First-principles data

Within HSE06 hybrid DFT, tetragonal KLiSe (P4/nmm) is found to have a calculated minimum direct band gap of 3.64 eV.
Within HSE06 hybrid DFT, rhombohedral CuPSSi (R3m) is found to have a calculated minimum direct band gap of 1.76 eV.
orthorhombic In2S3 (Imm2) was studied in HSE06 hybrid DFT, where its calculated minimum direct band gap equals 1.96 eV, its ρ_calc equals 3.96 g cm⁻³ and its ΔE vs. competing phases equals 26 meV/atom. In the lab, In2S3 (β, I41/amd) shows a density of 4.613 g/cm³ (single crystal). In the lab, In2S3 (β, tetragonal, spinel type, I41/amd) shows a smallest direct gap of 2.03 eV.
hexagonal OSr (P63/mmc) was studied in HSE06 hybrid DFT, where its calculated minimum direct band gap equals 4.57 eV. Experimentally, OSr (Fm-3m) has a smallest direct gap of 5.79 eV (at X, at an unstated temperature, by optical measurements, on a single crystal).
orthorhombic AgCu2PSe4 (Pmn21) was studied in HSE06 hybrid DFT, where its calculated minimum direct band gap equals 1.39 eV.
rhombohedral K2O6TiW (R3m) was studied in HSE06 hybrid DFT, where its calculated minimum direct band gap equals 3.47 eV.
monoclinic Au2MgO4 (C2/c) was studied in HSE06 hybrid DFT, where its calculated minimum direct band gap equals 2.83 eV.
trigonal I6MgPt (P-31m) was studied in HSE06 hybrid DFT, where its calculated minimum direct band gap equals 1.77 eV.